Calculated properties

## Pd6HfGe3Si3 (P-6m2, #187)
PBEsol results
theoretical density: 9.264 g/cm^3
mean distance to the closest neighbouring atom: 2.510 angstrom
a: 5.408 angstrom
unit cell dimension c: 7.920 angstrom
⟨d⟩ from the Hf site to its 2 NNs: 2.719 angstrom

## ordered Ta0.4Nb0.6C (P-6m2, #187)
PBE results
remark: doubtful: it includes the strain energy of another functional's geometry
formation energy from the elements: -0.2 eV per atom

## Ge3Si11 (R3m, #160)
SevenNet-l3i5 (machine-learned potential) results
remark: without LO-TO splitting
top zone-centre optical mode: 443 cm^-1

## ordered Ga0.5Al0.5As0.5Sb0.5 (R3m, #160), +1% equibiaxial strain in (0001)
PBE results
strain perpendicular to the (0001) plane: -0.460 %

## Sn (Fm-3m)
LDA results
theoretical density: 7.635 g/cm^3
mean distance to the closest neighbouring atom: 3.318 angstrom
a: 4.692 angstrom
⟨d⟩ from the Sn site to its 12 NNs: 3.318 angstrom
measured: Sn (β (white, tetragonal), I41/amd): density = 7.298 g/cm³

## NiCoSi4 (P4/mmm, #123), -1.2% equibiaxial strain in (001)
PBE results
strain perpendicular to the (001) plane: 1.449 %

## Nb2AlLiO6 (Pmm2, #25), pressure: 8 GPa
MACE-MPA-0 (machine-learned potential) results
atomic volume: 11 Å³/atom

## ordered LiTa0.5Nb0.5O3 (C2, #5), under uniaxial strain of +3% in the [001] direction, other dimensions fixed
rSCAN results
calculated lowest direct bandgap: 4.390 eV

## ordered Cr2Ga0.5Al0.5C (P-6m2, #187), -1% equibiaxial strain in (0001)
PBE results
a: 2.824 angstrom
unit cell dimension c: 12.70 angstrom
theoretical density: 6.222 g/cm^3
mean distance to the closest neighbouring atom: 2.130 angstrom
d_min(Al–first shell): 2.665 angstrom
maximum distance from Al to its first-shell neighbors: 2.824 angstrom

## B3N2Sb (P63/mmc, #194)
HSE06 results
calculated lowest direct bandgap: 0.319 eV

## Al4ZnPd (I422, #97), -1.2% equibiaxial strain in (100)
PET-OMat-S (machine-learned potential) results
atomic volume: 16 Å³/atom

## β-AlPt, +0.75% equibiaxial strain in (001)
PBE results
remark: without LO-TO splitting
top zone-centre optical mode: 209 cm^-1

## Li6F5Br (P2/m, #10), pressure: 2 GPa
HSE06@PBE results
calculated band gap: 4.5 eV

## chalcopyrite magnesium silicon phosphide, uniaxially strained by +1.6% along [001]
PBEsol results
calculated lowest direct bandgap: 1.241 eV
measured: unstrained MgSiP2 (chalcopyrite, I-42d): band gap = 2.03 eV

## ordered YGaAl0.5In0.5N3 (P1, #1), +0.8% equibiaxial strain in (001)
PBE results
m_e*: 0.35 mₑ

## ordered GaAs0.75P0.25 (Cm, #8), -3% biaxial strain parallel to (001), zero out-of-plane strain
r²SCAN+D3(BJ) results
m_h* (harmonic average over directions): 0.226 mₑ
energy relative to the unstrained structure: 25.29 meV/atom
average in-plane stress (tensile positive): -6.590 GPa

## 2H-germanium carbide, wurtzite starting geometry
HSEsol results
calculated band gap: 3.2 eV

## ordered InGa0.5Al0.5O3 (Cm, #8), +1% equibiaxial strain in (001)
PBE results
energy relative to the unstrained structure: 1.209 meV/atom
average in-plane stress (tensile positive): 1.629 GPa

## 2H-tungsten disulfide (P63/mmc, #194)
GFN1-xTB (tight binding) results
remark: doubtful: it relaxed to a cell whose proportions differ from the given one's by over 8%
atomic volume: 17 Å³/atom
measured: volume = 17.68 Å³/atom (diffraction)

## rock salt aluminum antimonide, pressure: 0.5 GPa
PBE results
atomic volume: 24 Å³/atom
measured: AlSb (F-43m) at ambient pressure: volume = 28.86 Å³/atom (diffraction)

## ordered In0.25Ga0.5Sc0.25N (P-42m, #111)
PBEsol results
K_0: 160 GPa

## ordered Hg0.5Zn0.5Se (P3m1, #156)
PBEsol results
remark: without LO-TO splitting
top zone-centre optical mode: 209 cm^-1

## Mg2YNbO6 (Cc)
r²SCAN+rVV10 results
m_h* (harmonic average over directions): 3.997 mₑ

## α-cadmium sulphate, +2% equibiaxial strain in (100)
PET-OMat-S (machine-learned potential) results
atomic volume: 13 Å³/atom
measured: unstrained CdSO4 (Pmn21): volume = 12.12 Å³/atom (diffraction)

## Ag2HN (R3m, #160)
r²SCAN results
average DOS within approximately ±0.2 eV of the Fermi level: 0.154 states/eV per atom
⟨v_F⟩: 2.189 10⁵ m/s

## paraelectric lithium tantalate, pressure: 4 GPa
PBEsol results
atomic volume: 10 Å³/atom
measured: LiTaO3 (R3c) at ambient pressure: volume = 10.56 Å³/atom (diffraction)

## manganese tetraboride (Pnnm, #58), non-spin-polarized
revPBE results
remark: doubtful: it includes the strain energy of another functional's geometry
energy relative to the FM-initialized state: 50.36 meV per Mn atom

## Al2In4P3As3 (P3m1, #156)
PBE results
remark: without LO-TO splitting
top zone-centre optical mode: 414 cm^-1

## ordered BaHfSe1.5Te1.5 (P-6m2, #187), pressure: 1 GPa
PBE results
average DOS within approximately ±0.2 eV of the Fermi level: 0.276 states/eV per atom

## Ni3Sb (P63/mmc, #194)
SevenNet-l3i5 (machine-learned potential) results
formation energy from the elements: -0.2 eV per atom
measured: Ni3Sb (δ, Pmmn): formation enthalpy = -75.3 kJ/mol

## TaBiBa2O6 (Pmm2, #25), +4.5% equibiaxial strain in (100)
PET-OMAD-S (machine-learned potential) results
atomic volume: 19 Å³/atom

## PbSn2S3 (P-3m1, #164)
PBE results
atomic volume: 26 Å³/atom